First-principles data

- Cs2Sn2O3 (Pmmn): LDA mean atomic volume 24.0 Å3/atom; vs measured: Cs2Sn2O3 (Pnma): volume 26.63 Å³/atom (diffraction)
- NbULiO<sub>6</sub> (P2<sub>1</sub>/c): r2SCAN mean atomic volume 13.6 Å3/atom